DFT results

Sr2HfPbO6 [Fm-3m] by GGA-PBE -> electron effective mass m* 0.31 m₀
TiSn2Ba3O9 [P4/mmm] by r2SCAN meta-GGA -> volume per atom 14 Å3/atom
TaMoN2 [P6_3/mmc] by GGA-PBEsol -> mean density of states in a window of roughly ±0.2 eV centred on EF 0.328 states/eV per atom
RhCoAs [P-62m], P = 2 GPa by GGA-PBEsol -> mean density of states in a window of roughly ±0.2 eV centred on EF 1.197 states/eV per atom, spin polarization P close to the Fermi level -86.14 %, highest spin magnetic moment among all atomic sites 1.087 μB
anatase (titanium(IV) oxide), (110)-plane biaxial strain: +0.5% by GGA-PBEsol -> a 3.772 Å, lattice parameter c 9.611 Å, mass per unit volume 3.878 g/cm³, mean nearest-neighbour distance 1.931 Å, min. O–1NN distance 1.931 Å, maximum first-shell O–neighbour separation r_max 1.989 Å [experiment: unstrained TiO2 (anatase, I41/amd): a = 3.776, c = 9.486 Å, density = 3.84 g/cm³]
RuFe [Cmmm] by GGA-PBE -> mean density of states in a window of roughly ±0.2 eV centred on EF 1.278 states/eV per atom, Fermi-surface average of vF 3.622 10⁵ m/s, spin polarization P close to the Fermi level 5.86 %, highest spin magnetic moment among all atomic sites 2.652 μB
In3NiPd [P3m1], +0.75% [11-20] uniaxial strain by GGA-PBEsol -> volume per atom 19 Å3/atom
Al2MoTi [P4/mmm] by r²SCAN+rVV10 -> volume per atom 15 Å3/atom
CdMg3S4 [Amm2] by GGA-PBEsol -> directionally averaged hole effective mass (harmonic mean) 0.777 m₀
HfGeTe4 [Cmc2_1] by HSE06@PBE -> calculated bandgap 0.6 eV [experiment: band gap = 0.6 eV (UV-vis-NIR absorption)]
CoTi [Pm-3m] by GGA-PBE (remark: doubtful) -> volume per atom 13 Å3/atom
TiTaVSi6 [P2] by r2SCAN meta-GGA -> calculated bandgap 0.0 eV
Ni3Co3Fe2 [Fmmm] by GGA-PBEsol -> bulk modulus B0 221 GPa
Pb2F2ClBr [P4mm], +3% [100] uniaxial strain by HSE06 hybrid DFT -> calculated bandgap 4.0 eV
zinc aluminum selenide, two-dimensional structure by MACE-MPA-0 (machine-learned potential) (remark: without LO-TO splitting) -> highest phonon wavenumber at q = 0 (without LO–TO splitting) 430 cm^-1
Ba3SrH6N2Se12 [P-6], at 8 GPa by r²SCAN+D3(BJ) -> volume per atom 19 Å3/atom
ordered W0.5Mo0.5O2 [P-3m1] by r2SCAN meta-GGA (remark: doubtful: it includes the strain energy of another functional's geometry) -> formation enthalpy -2.0 eV/atom
CuBS2 [I-42d] by GGA-PBEsol (remark: doubtful: it includes the strain energy of another functional's geometry) -> formation enthalpy -0.4 eV/atom
elemental silicon [P6_3/mmc] by GGA-PBE -> mean density of states in a window of roughly ±0.2 eV centred on EF 0.396 states/eV per atom
ordered Hg0.8Zn0.2S0.4Se0.6 [Imm2] by AM05 -> formation enthalpy -0.4 eV/atom
Hg3SeTe2 [Imm2] by MACE-MPA-0 (machine-learned potential) -> volume per atom 35 Å3/atom
GaBNP [P3m1], P = 10 GPa by GGA-PBEsol (remark: without LO-TO splitting) -> highest phonon wavenumber at q = 0 (without LO–TO splitting) 954 cm^-1
Ni5Co6Rh [P3m1] by GGA-PBE -> mean density of states in a window of roughly ±0.4 eV centred on EF 1.170 states/eV per atom, spin polarization P close to the Fermi level -58.85 %, highest spin magnetic moment among all atomic sites 1.761 μB
ZrMn6Ge6 [P6/mmm] by GGA-PBE -> a 5.122 Å, lattice parameter c 8.136 Å [experiment: a = 5.155, c = 8.126 Å (powder, X-ray diffraction)]
ordered Hg0.5Zn0.5Se0.25S0.25Te0.5 [P3m1], +1.5% [0001] uniaxial strain by GGA-PBEsol -> volume per atom 28 Å3/atom
NbTiGe2Si2 [F222] by GGA-PBEsol -> mean density of states in a window of roughly ±0.2 eV centred on EF 0.276 states/eV per atom
hexagonal gallium monotelluride [P6_3/mmc] by HSE06 hybrid DFT -> calculated lowest direct bandgap 1.175 eV [experiment: GaTe (P63/mmc): smallest direct gap = 1.45 eV (film, optical transmission)]
w-aluminium nitride, (10-10)-plane biaxial strain: -0.5% by PW91 -> volume per atom 11 Å3/atom [experiment: unstrained AlN (P63mc): volume = 10.43 Å³/atom (diffraction)]
ZrSnSr2O6 [Pmm2] by BLYP -> calculated lowest direct bandgap 3.089 eV
ordered Ba0.5Sr0.5HfO3 [Amm2], (001)-plane biaxial strain: -1% by DFT-LDA -> calculated lowest direct bandgap 3.706 eV
WNb3O8 [C2/m], -1.5% [010] uniaxial strain by GGA-PBEsol (remark: doubtful: the average over energy may be far from the value at the Fermi level itself, and can even change the other way) -> mean density of states in a window of roughly ±0.4 eV centred on EF 0.426 states/eV per atom
CoCrB2 [Pmn2_1] by GGA-PBEsol -> volume per atom 8 Å3/atom